First-principles data

When gillespite (FeBaSi4O10) is calculated with r2SCAN+rVV10 (remark: in its own antiferromagnetic order), the net magnetic moment μ is 0.0 μB/atom.

We ran vdW-DF3-opt2 on ScGdS3 in Pnma, orthorhombic (remark: in its own antiferromagnetic order) and found that its net magnetic moment μ is 0.0 μB/atom.

When CdCl2-type MnCl2 is calculated with AM05 (remark: it relaxed far from the starting structure; in its own antiferromagnetic order), the net magnetic moment μ is 0.0 μB/atom.

We ran r2SCAN+rVV10 on Cd2EuP2 in P-3m1, trigonal and found that its net magnetic moment μ is 1.4 μB/atom. When Cd2EuP2 (P-3m1) is measured, the saturation moment per atom is 1.38 μB (trigonal CaAl2Si2-type, 1.8 K, magnetometry).

When Cs2AgF4 in Cmce is calculated with AM05, the net magnetic moment μ is 0.1 μB/atom. Measurements on it find a saturation moment per atom of 0.1143 μB (K2NiF4-type layered perovskite, powder, 5 K, field-magnetization scan).

We ran rev-vdW-DF2 on VOCl in Pmmn, orthorhombic (remark: in its own antiferromagnetic order) and found that its net magnetic moment μ is 0.0 μB/atom.

We ran rev-vdW-DF2 on Gd2O3 in Ia-3 and found that its net magnetic moment μ is 0.0 μB/atom.

When Rh2Gd in Fd-3m, cubic is calculated with HSEsol, the net magnetic moment μ is 2.3 μB/atom. As measured, it has a saturation moment per atom of 2.27 μB (cubic Laves).

When cubic VO is calculated with BLYP (remark: in its own antiferromagnetic order), the net magnetic moment μ is 0.0 μB/atom.

When Mn2Ta Laves phase is calculated with HSE06+D3 (remark: in its own antiferromagnetic order), the net magnetic moment μ is 0.0 μB/atom.

When NaCl-type TmTe (4f electrons treated as valence) is calculated with hybrid DFT (HSE06) (remark: in its own antiferromagnetic order), the net magnetic moment μ is 0.0 μB/atom.

We ran rev-vdW-DF2 on gadolinium orthoferrite (FeGdO3) (remark: in its own antiferromagnetic order) and found that its net magnetic moment μ is 0.0 μB/atom. As measured, it has a saturation moment per atom of 0.0098 μB (orthoferrite, in a saturating field, weak ferromagnetic moment of canted antiferromagnet).

When jamesonite (FePb4Sb6S14) is calculated with vdW-DF-cx (remark: it relaxed far from the starting structure), the net magnetic moment μ is 0.0 μB/atom.

We ran hybrid DFT (HSE06) on full-Heusler FeCo2Ge and found that its net magnetic moment μ is 1.5 μB/atom. Experiment gives FeCo2Ge (Fm-3m) a saturation moment per atom of 1.42 μB (polycrystal, saturation magnetisation at 5 K).

We ran DFT (PBEsol) on Au2V in Cmcm, orthorhombic (remark: in its own antiferromagnetic order) and found that its net magnetic moment μ is 0.0 μB/atom.

When Tl-2212 (Cu2CaBa2Tl2O8) is calculated with HSEsol (remark: in its own antiferromagnetic order), the net magnetic moment μ is 0.0 μB/atom.

We ran DFT (PBEsol) on CeNaP2Se6 in P21/c, monoclinic and found that its net magnetic moment μ is 0.1 μB/atom.

We ran revPBE on A15 IrTi3 and found that its net magnetic moment μ is 0.0 μB/atom.

We ran LAK on TiOBr in Pmmn (remark: in its own antiferromagnetic order) and found that its net magnetic moment μ is 0.0 μB/atom.

When V6O13 in C2/m, monoclinic is calculated with B3LYP, the net magnetic moment μ is 0.2 μB/atom.

When V2NaO4 in C2/c, monoclinic is calculated with HSEsol, the net magnetic moment μ is 0.4 μB/atom.

When L12 Pd3Fe is calculated with r2SCANh, the net magnetic moment μ is 1.2 μB/atom. As measured, it has a saturation moment per atom of 1.09 μB (experimental moment per formula unit).

When Fe3Y in R-3m, rhombohedral is calculated with DFT (PBE), the net magnetic moment μ is 1.4 μB/atom. Experimentally, it has a saturation moment per atom of 1.25 μB.

We ran revPBE+D3 on lacunar spinel V4GaS8 in F-43m, cubic and found that its net magnetic moment μ is 0.1 μB/atom. As measured, V4GaS8 (F-43m) has a saturation moment per atom of 0.062 μB.